Calculated properties

Q: What does PBEsol give for TaRu2Al in P4/mmm?
A: The density of states within about 0.2 eV of the Fermi level is 0.219 states/eV per atom, the mean Fermi velocity is 4.838 10⁵ m/s, the shear modulus (Hill average) is 128.6 GPa, the Young's modulus (Hill average) is 328.6 GPa, the elastic constant C11 is 421.5 GPa and the elastic constant C12 is 160.6 GPa.

Task: estimate the PBEsol result for C15 LaRh2 in Fd-3m (on the lattice of LaPt2).
Answer: mean distance to the nearest neighbour 2.897 Å and mean distance from the Rh site to its 6 nearest neighbours 2.739 Å

Q: What does PBE give for C15 ZrMo2 (biaxially strained by +2.4% in the (001) plane, cell otherwise fixed)?
A: The density of states within about 0.2 eV of the Fermi level is 0.590 states/eV per atom, the energy relative to the unstrained cell is 25.77 meV/atom and the mean in-plane stress, positive in tension is 8.890 GPa.

Q: What does PBE0@PBE give for fluorite-type SrCl2 ((110) in-plane biaxial strain of +1%)?
A: The calculated band gap is 7.4 eV.
Measurements on unstrained SrCl2 (Fm-3m) find a band gap of 7.5 eV (Cl K and L2).

Q: What does PBEsol give for LuLi in Pm-3m?
A: The electron-phonon coupling constant λ is 0.317 and the electrons' mean free path at 300 K is 4.934 nm.

Q: What does PET-MAD-S 1.6+D3(BJ) (machine-learned potential) give for GaBP2 in R3m?
A: The bulk modulus is 115 GPa.

Task: estimate the r²SCAN result for In in Cmce.
Answer: lowest optical phonon at the zone centre (negative if imaginary) 45.58 cm⁻¹, electron-phonon coupling constant λ 0.379 and electrons' mean free path at 300 K 14.08 nm
Experiment gives In (I4/mmm) an electron–phonon coupling constant of 0.81 (empirical value).

Task: estimate the PBEsol result for NaAs3 in R-3m.
Answer: energy of formation 0.4 eV per atom

Task: estimate the LDA result for rock-salt NaCl in Fm-3m.
Answer: volume 20 Å³ per atom
In the lab, it shows a volume of 22.43 Å³/atom (298 K, diffraction).

Q: What does PBEsol give for CsCl-type IrGa?
A: The volume is 14 Å³ per atom.
Measurements on IrGa (Pm-3m) find a volume of 13.55 Å³/atom (diffraction).

Task: estimate the r²SCAN result for MoGeC2 in R3m.
Answer: density of states within about 0.2 eV of the Fermi level 0.356 states/eV per atom, mean Fermi velocity 3.258 10⁵ m/s, Drude plasma energy (mean over directions) 3.001 eV, Drude plasma energy (in the basal plane) 3.476 eV, Drude plasma energy (along c) 1.687 eV and resistivity times mean free path, ρλ (mean over directions) 21.61 10⁻¹⁶ Ω m²

Task: estimate the PBE result for WC-type NbN in P-6m2 (pressurized to 1.5 GPa).
Answer: density of states within about 0.2 eV of the Fermi level 0.115 states/eV per atom